| compound | space group | case | functional | remark | result | observed |
|---|---|---|---|---|---|---|
| BaMo2F8 | Immm | (010) surface, 12.5 Å film | WC | not the ground state; doubtful: it includes the strain energy of another functional's geometry | surface energy 0.10 J/m2 | - |
| orthorhombic Sc3FeC4 | Immm | - | HISS | - | magnetic moment 0.26 μB/atom | - |
| tetragonal CaAu2GaGe | P4/nmm | - | r2SCAN | - | volume 20.3 Å³/atom | - |
| orthorhombic WTiIr2O8 | Cmm2 | neutral V_{O} (site 4 of 4), 24-atom host supercell | r2SCAN | - | density of states within about 0.4 eV of the Fermi level 0.061 states/eV per atom | - |
| (110)-oriented tetragonal VPtGa surface | I4mm | 9.8 Å thin film | HSEsol | - | density of states within about 0.2 eV of the Fermi level 0.482 states/eV per atom | - |
| MgHfAs2 | R-3m | (10-10) surface, 5.5 Å film | TM | - | electron affinity 3.96 eV | - |
| tetragonal BaYPt2 | P4/mmm | - | PET-OMAD-S (machine-learned potential) | - | bulk modulus 75 GPa | - |
| CoPt5Ni4 | P4/mmm | (110) surface, 3.8 Å film | r2SCAN | - | magnetic moment 0.87 μB/atom | - |
| monoclinic Ba2LaNbO6 | C2/m | Sn_{Nb}, 25% Sn-doped | HSE06 | - | calculated widest gap near the Fermi level 4.184 eV; calculated gap between filled and empty levels 0.000 eV; net spin moment of the cell 1 μB; largest spin moment on one atom 0.134 μB | - |
| (110)-oriented cubic MgYHgTl surface | F-43m | 10.2 Å thin film | SevenNet-0 (machine-learned potential) | - | surface energy 0.51 J/m2 | - |
| Fe3Ir | - | (100)-oriented film, ~8 Å slab cut parallel to the {0001} planes of the hexagonal parent structure | TASK | doubtful | work function 4.41 eV | - |
| CaYIr4 | F-43m | neutral Ir-on-Y antisite, 24-atom cell, from the pure elements | OFR2 | doubtful: it includes the strain energy of another functional's geometry | formation energy 4.67 eV | - |
| tetragonal TaWNb2Si4P4 | I4mm | - | TASK | - | calculated band gap 0.00 eV | - |
| (001)-oriented orthorhombic LaFeSi2 surface | Cmcm | 10.0 Å thin film | HSE12s | doubtful: it includes the strain energy of another functional's geometry | surface energy -0.17 J/m2 | - |
| (010)-oriented monoclinic AgCdAlTe3 surface | Cm | 11.1 Å thin film | PBEsol | - | electron affinity 3.92 eV | - |
| SiO2 | C2 | - | LDA | - | calculated widest gap near the Fermi level 6.046 eV; calculated gap between filled and empty levels 6.046 eV | SiO2 (amorphous, fused silica): band gap = 9.0 eV (298 K) |
| tetragonal ZnTa2O6 | P42/mnm | - | vdW-DF3-opt2 | - | calculated widest gap near the Fermi level 2.786 eV; calculated gap between filled and empty levels 2.786 eV | ZnTa2O6 (Pbcn): band gap = 4.36 eV |
| Mg2Zn3Al2 | - | (010)-oriented film, around 10 Å in thickness, indices relative to the ordered structure's axes, outermost Mg exchanged for Hg | HSE06 | - | work function 4.46 eV | - |
| trigonal Sn7Ge9 | P3m1 | neutral V_{Ge} (site 3 of 9), 48-atom cell, Ge-rich growth conditions | PBEsol | doubtful | formation energy 1.09 eV | - |
| kotulskite (PdTe) | - | - | PBEsol | - | density of states within about 0.2 eV of the Fermi level 0.516 states/eV per atom; mean Fermi velocity 5.852 10⁵ m/s | - |
| (10-10)-oriented trigonal Cs3F2Cl surface | P-3m1 | 11.4 Å thin film | PBEsol+D3(BJ) | - | calculated smallest direct gap 4.373 eV | - |
| trigonal SrPtPoO6 | P312 | - | PBEsol | - | elastic constant C33 93.93 GPa; elastic constant C44 40.42 GPa; Poisson's ratio (Hill average) 0.305; longitudinal speed of sound in a polycrystal 4.522 km/s; transverse speed of sound in a polycrystal 2.397 km/s; elastic Debye temperature 324.2 K | - |
| orthorhombic In2Ga2As3Sb | Pmm2 | neutral Sb_{Ga} (next to 2 As and 2 Sb), 32-atom cell, μi = μi(pure element) | r²SCAN+D3(BJ)-ATM | doubtful: it includes the strain energy of another functional's geometry | formation energy 1.67 eV | - |
| Sc2TiSnN | P4/mmm | - | HSE06 | - | density of states within about 0.4 eV of the Fermi level 0.643 states/eV per atom; shear modulus (Hill average) 71.76 GPa; Young's modulus (Hill average) 181.4 GPa; elastic constant C11 197.6 GPa; elastic constant C12 70.04 GPa; elastic constant C13 85.13 GPa | - |
| trigonal GeS | P3m1 | ultrathin sheet, 1L | HSE06 | doubtful | electron affinity 3.88 eV | GeS (Pnma): electron affinity = 4.11 eV (photoemission ionisation energy minus band gap) |
| rhombohedral Sc2PBi | R-3m | Hf_{Sc}, on 1 of 14 sublattice sites | optB88-vdW | - | density of states within about 0.4 eV of the Fermi level 0.408 states/eV per atom | - |
| Co2AlSi2 | P-3m1 | Mg substituting for Si, 8.33% Mg | r2SCAN | - | lattice constant a 3.909 Å; lattice constant c 4.632 Å; mean distance from the doped site to its 11 nearest neighbours 2.627 Å; change in volume per atom 1.904 % | - |
| (110)-oriented tetragonal Sr2AgGa surface | P4/mmm | 8.1 Å thin film | HSE06 | doubtful | density of states within about 0.2 eV of the Fermi level 0.599 states/eV per atom | - |
| (110)-oriented orthorhombic BaAg2SiSe2Te2 surface | Fmm2 | 7.3 Å thin film | HSE06 | - | mean distance to the nearest neighbour 2.572 Å; distance between the film's outermost nuclei 7.050 Å; shortest distance between two atoms 2.266 Å | - |
| LaYBC2 | I4mm | neutral La-on-Y antisite, 25-atom cell, from the pure elements | r²SCAN+SOC | - | formation energy 0.11 eV | - |
| monoclinic GaAl2P2Sb | Cm | neutral P_{Sb}, 54-atom host supercell | r2SCAN | - | mean outward shift of the defect site's first shell of neighbours -0.182 Å; largest shift of a host atom 0.190 Å | - |
| (100)-oriented tetragonal TmNi2P2 surface | I4/mmm | 3.8 Å thin film | PBEsol | - | density of states within about 0.2 eV of the Fermi level 2.103 states/eV per atom; spin polarisation near the Fermi level -78.55 %; largest spin moment on one atom 1.282 μB | - |